LDA predicts that As1 La1 Ni1 O1 [P4/nmm, tetragonal] (at 4 GPa) has a density of electronic states g(E) within roughly 0.2 eV on either side of the Fermi level of 0.417 states/eV per atom.

r²SCAN predicts that N2 Nb1 Ta1 [Fdd2, orthorhombic] (remark: doubtful: it includes the strain energy of another functional's geometry) has an E_f of -1.2 eV/atom.

r2SCANh gives Cd2 S3 Se2 Zn3 [R3m, rhombohedral] (-3% [0001] uniaxial strain) a calculated bandgap energy of 2.4 eV.

In the lab, unstrained SiC (cubic, F-43m) shows a smallest direct gap of 6.0 eV (300 K). GW (G0W0@PBE) predicts that wurtzite SiC ([0001]–[1-100] shear strain: +3.38%) has a calculated min. direct gap of 4.991 eV.

GGA-PBEsol gives Ag1 O1 S1 Y1 [Pmm2, orthorhombic] an E_f of -1.7 eV/atom.

GGA-PBE predicts that Ge3 Si2 Sn1 [I-4m2, tetragonal] (+1.5% biaxial strain parallel to (001)) (remark: doubtful) has an E_strained − E_unstrained of 3.799 meV per atom.

GGA-PBEsol predicts that Mg2 Se1 Te3 Zn2 [Fmm2, orthorhombic] has a mean atomic volume of 29 Å^3/atom.

GGA-PBEsol gives a sheet of Bi4S3Te3 (+0.8% biaxial strain in its plane) a hole conductivity effective mass (directional harmonic mean) of 0.264 m0, an E_strained − E_unstrained of 0.710 meV per atom and an average in-plane stress (tensile positive) of 0.626 N/m.

rSCAN gives Ni4 Si1 Sn3 [Pm, monoclinic] a density of electronic states g(E) within roughly 0.2 eV on either side of the Fermi level of 0.303 states/eV per atom.

GGA-PBEsol gives Ca2 Mn1 O6 Ti1 [P4/mmm, tetragonal] (remark: not the ground state) a net magnetization of 0.3 μB/atom.

MACE-MPA-0 (machine-learned potential) predicts that Ru2O3 [C2/c] has a mean atomic volume of 11 Å^3/atom.

MACE-MPA-0 (machine-learned potential) predicts that γ-TiAl [P4/mmm] (+2.4% biaxial strain in the (100) plane) has a mean atomic volume of 17 Å^3/atom.

r²SCAN gives orthorhombic FeSe2 a calculated min. direct gap of 1.317 eV.

PET-MAD-S 1.6 (machine-learned potential) predicts that Au1 F5 Li4 [R-3m, rhombohedral] has an E_f of -2.6 eV/atom.

In experiments on Si (Fd-3m), the shear modulus is 63.7 GPa (300 K, sqrt(C44(C11-C12)/2) from single-crystal constants) and the Young's modulus is 160 GPa (roughly). GGA-PBE gives hexagonal diamond Si [P6_3/mmc, hexagonal] a GH of 61.66 GPa, a polycrystalline Young's modulus (Hill) of 150.1 GPa, a C11 of 181.3 GPa, a C12 of 48.50 GPa and a C13 of 32.78 GPa.

GGA-PBEsol predicts that Hg1 Nb1 [Pmma, orthorhombic] has a mean atomic volume of 18 Å^3/atom.

PET-OMat-S (machine-learned potential) predicts that Li2 Mo1 O6 Zr1 [R3, rhombohedral] has a mean atomic volume of 11 Å^3/atom.

HSE06@PBE predicts that Ga4 Se3 Te1 [P3m1, trigonal] has a calculated bandgap energy of 1.1 eV.

GFN1-xTB (tight binding) gives Mo2 S1 Se3 [P-3m1, trigonal] (remark: doubtful: it relaxed to a cell whose proportions differ from the given one's by over 8%) a mean atomic volume of 20 Å^3/atom.

optB88-vdW predicts that Bi1 C1 K2 O7 P1 [P2_1/m, monoclinic] (+3% [100] uniaxial strain) (remark: doubtful) has a hole conductivity effective mass (directional harmonic mean) of 1.462 m0.

When Ba1 Mn1 Sb2 (I4/mmm) is measured, the ordered moment is 3.95 μB (for Mn, at 4 K, by neutron diffraction, on a single crystal). HSE predicts that Ba1 Mn1 Sb2 [I4/mmm, tetragonal] (-1.5% [110] uniaxial strain) has a largest local magnetic moment (spin contribution) of 4.332 μ_B.

LDA gives Ge1 Rb2 Se3 [C2/m, monoclinic] a hole conductivity effective mass (directional harmonic mean) of 1.599 m0.

GGA-PBEsol predicts that S8 Sn3 Zr1 [R-3m, rhombohedral] has a mean atomic volume of 23 Å^3/atom.

LDA predicts that SnZnS2 [Pm] (-3% biaxial strain in the (010) plane) has an E_strained − E_unstrained of 8.029 meV per atom and a mean in-plane stress σ∥ (positive = tensile) of -1.927 GPa.